Simulation summary

D019 WCo<sub>3</sub>, -1.5% (10-10) biaxial strain by DFT-r2SCAN → lowest zone-center optical phonon frequency (negative if imaginary) 101.5 cm^-1
Sc<sub>2</sub>InGaO<sub>6</sub> in P-3m1, -3% uniaxial strain parallel to [0001] by DFT-HSE06 → atomic volume 12.0 Å^3/atom
Ca<sub>2</sub>LaAgF<sub>8</sub> in I4/mmm by HSE06+BSE (remark: doubtful) → E<sub>b</sub> (lowest direct exciton) 2.182 eV, index of refraction at 589 nm (excitons included) 1.575
CsLiCdTe<sub>2</sub> in I-4m2 by AM05 → atomic volume 33.9 Å^3/atom
Ba<sub>3</sub>Zn<sub>3</sub>SbAs<sub>2</sub>H<sub>3</sub> in R3 by DFT-PBEsol → electron effective mass 0.19 m₀
3R-MoSe<sub>2</sub> in R3m, -2% uniaxial strain parallel to [11-20] by HSE06+D3 → atomic volume 19.9 Å^3/atom
Cd<sub>4</sub>SnSe<sub>5</sub> in I4/mmm by DFT-r2SCAN → atomic volume 23.8 Å^3/atom
TaW4Mo in Pm by PET-OMAD-S (machine-learned potential) → maximum zone-centre phonon frequency ω<sub>max</sub> of the modelled cell 252.0 cm^-1
Mo<sub>6</sub>AlGe in Pm-3 by MACE-MPA-0 (machine-learned potential) → lowest zone-center optical phonon frequency (negative if imaginary) 121.6 cm^-1
CrP<sub>2</sub> in P6<sub>3</sub>/mmc by optB88-vdW+U (remark: doubtful: the gap is so narrow that the bands may be inverted) → electron effective mass 0.64 m₀
Ti<sub>2</sub>Pt<sub>2</sub>GeSi in R3m, -3% (0001) biaxial strain by DFT-r2SCAN → E(ε) − E(0) 32.98 meV per atom, mean in-plane stress σ<sub>∥</sub> (positive = tensile) -10.51 GPa
Cs<sub>2</sub>RbRhF<sub>6</sub> in R-3 by DFT-PBEsol → atomic volume 19.4 Å^3/atom
ZrRuSi<sub>2</sub> in R-3m by DFT-PBEsol → ρ × λ (directional average) 14.71 10⁻¹⁶ Ω m², ρλ figure of merit for basal-plane transport 13.21 10⁻¹⁶ Ω m², c-axis resistivity–mean free path product 19.02 10⁻¹⁶ Ω m², ν<sub>VRH</sub> 0.309, longitudinal wave velocity of the polycrystalline aggregate 6.481 km s⁻¹, isotropic aggregate V<sub>S</sub> 3.406 km s⁻¹
foordite SnNb<sub>2</sub>O<sub>6</sub> by r²SCAN+D3(BJ) → atomic volume 12.9 Å^3/atom [experiment: volume = 12.87 Å³/atom (diffraction)]
full-Heusler MnCo<sub>2</sub>Si, +4.5% (110) biaxial strain by DFT-HSE06 → atomic volume 11.7 Å^3/atom [experiment: unstrained MnCo2Si (Fm-3m): volume = 11.09 Å³/atom (diffraction)]
La<sub>2</sub>CuGaSb in P4/mmm by MACE-MPA-0 (machine-learned potential) (remark: without LO-TO splitting) → top zone-centre optical mode 336 cm^-1